formula & space group & system & method & remark & result & experimental value \\
\hline
Ru$_5$IrNi$_3$ & P31m, No. 157 & - & HSE & - & formation energy per atom 0.2 eV per atom & - \\
ordered In$_{0.4}$Al$_{0.6}$As$_{0.6}$P$_{0.4}$ & R3m, No. 160 & under biaxial strain of +1% in the (0001) plane, other dimensions fixed & GGA-PBEsol & doubtful & average ε$_∞$ 10.40; static refractive index n(0) averaged over directions 3.226 & - \\
Mg$_3$CuAl$_3$Si$_2$ & P-62m, No. 189 & - & TM & - & density of states N(E) averaged over approximately E$_F$ ± 0.2 eV 0.305 states/eV per atom & - \\
TaO (tantalum monoxide) & P4/nmm, No. 129 & - & LDA & - & density of states N(E) averaged over approximately E$_F$ ± 0.2 eV 0.588 states/eV per atom; mean carrier speed at the Fermi energy 4.366 10⁵ m/s & - \\
Ag$_2$ZnSiSe$_4$ & I-4, No. 82 & - & PET-MAD-S 1.6 (machine-learned potential) & - & G$_{Hill}$ 13.91 GPa; Young's modulus (Voigt–Reuss–Hill average) 38.44 GPa; elastic tensor component C$_{11}$ 71.79 GPa; elastic tensor component C$_{12}$ 50.01 GPa; elastic tensor component C$_{13}$ 46.55 GPa; elastic tensor component C$_{33}$ 59.97 GPa & - \\
PdNiAs & P-62m & - & HSE12s & - & density of states N(E) averaged over approximately E$_F$ ± 0.4 eV 0.319 states/eV per atom & - \\
BeGeSb$_2$ & I-42d, No. 122 & - & r²SCAN & doubtful: the gap is so narrow that the bands may be inverted & m$_h$* (harmonic average over directions) 0.138 m0 & - \\
LiSr$_2$AgO$_4$ & P4/mmm, No. 123 & -3% [001] uniaxial strain & r²SCAN & - & strain energy per atom 6.526 meV/atom; axial stress under uniaxial loading (tensile positive) -5.100 GPa & - \\
RbAg$_2$RhF$_6$ & R-3, No. 148 & - & WC & - & bulk modulus 47 GPa & - \\
InScO3 & R3c & - & GGA-PBEsol & - & formation energy per atom -2.6 eV per atom & - \\
Ti$_4$S$_5$ & I4/m, No. 87 & - & GFN1-xTB (tight binding) & - & average volume per atom 17 Å³/atom & - \\
LaRu$_2$B$_2$ & I4/mmm, No. 139 & - & PET-OMAD-S (machine-learned potential) & doubtful: the cell is unstable against strain in DFT & bulk modulus 95 GPa & - \\
Na$_2$Te$_5$ & C2/m, No. 12 & - & GGA-PBEsol & - & density of states N(E) averaged over approximately E$_F$ ± 0.2 eV 0.148 states/eV per atom & - \\
WNb$_2$Al$_9$ & Fmmm, No. 69 & - & r2SCAN+SOC & - & average volume per atom 15 Å³/atom & - \\
BaZnO$_2$ (barium zincate) & P3$_1$21, No. 152 & -3.6% [0001] uniaxial strain & PBEsol+D3(BJ) & - & average ε$_∞$ 4.243; static refractive index n(0) averaged over directions 2.060; optical birefringence (extraordinary minus ordinary) 0.006 & - \\
CaBiO2I & I4mm & on the lattice of PbBiO2I & HSE06+BSE & - & 50th-percentile optical transition energy 5.573 eV & - \\
2H-gallium(III) phosphide & - & under biaxial strain of +3.6% in the (10-10) plane, other dimensions fixed & GGA-PBEsol & - & calculated E$_{gap}$ 1.1 eV & GaP (P63mc): band gap 2.19 eV (nanostructure, film, 10 K, photoluminescence excitation) \\
CsLaHgBr$_6$ & P312, No. 149 & at 1 GPa & r²SCAN & without LO-TO splitting & highest Γ-point phonon frequency 171 cm-1 & - \\
scheelite strontium tungstate & - & -1.5% [110] uniaxial strain & HISS & - & calculated minimum vertical band gap 6.839 eV & - \\
Ce3CrN & Pm-3m & - & GGA-PBEsol & - & bulk modulus 74 GPa & - \\
C1 Mo1 N2 Nb3 & No. 44 & - & HSE & - & density of states N(E) averaged over approximately E$_F$ ± 0.2 eV 0.298 states/eV per atom & - \\
MgMnPt$_2$ & Pmmm, No. 47 & +2.25% [110] uniaxial strain & r²SCAN & - & net spin moment 0.0 μ_B/atom & - \\
MgHfRuAu & F-43m, No. 216 & - & rSCAN & - & formation energy per atom -0.4 eV per atom & - \\
Cs$_2$AcLaSe$_4$ & P2/m, No. 10 & - & TM & - & m$_h$* (harmonic average over directions) 0.644 m0 & - \\
Sr3La4O9 & R3 & - & DD-RSH-CAM & - & calculated E$_{gap}$ 6.0 eV & - \\
BaAg$_2$As$_4$ & Fddd, No. 70 & - & GGA-PBEsol & without LO-TO splitting & highest Γ-point phonon frequency 234 cm-1 & - \\
ordered In$_{0.25}$Al$_{0.75}$Sb$_{0.75}$As$_{0.25}$ & R3m, No. 160 & - & SCAN+rVV10 & doubtful: the gap is so narrow that the bands may be crossed or inverted & calculated minimum vertical band gap 0.058 eV & - \\
ordered Sc$_{0.25}$Ga$_{0.25}$Al$_{0.5}$N & Cm, No. 8 & - & r²SCAN & - & average volume per atom 12 Å³/atom & - \\
Mg$_2$Zn$_5$Se$_7$ & R3m, No. 160 & keeping the Mg$_2$Zn$_5$S$_7$ lattice & CAM-B3LYP & - & calculated E$_{gap}$ 5.9 eV & - \\
BeCdGeOS$_{3}$ & No. 1 & under biaxial strain of -1% in the (010) plane & GGA-PBEsol & without LO-TO splitting & highest Γ-point phonon frequency 803 cm-1 & - \\
CaAl$_2$Si$_2$O$_8$ (CAS2) & P-3, No. 147 & - & r2SCAN+D3(BJ)-ATM & - & static dielectric constant κ 6 & CaAl2Si2O8 (anorthite, P-1): static permittivity 7.4 (ceramic, microwave frequency) \\
YTi$_2$N$_3$ & I4/mmm, No. 139 & at 3 GPa & HSE & - & lowest q = 0 optical phonon frequency ν$_{opt}$ (minus sign if imaginary) 187.2 cm-1 & - \\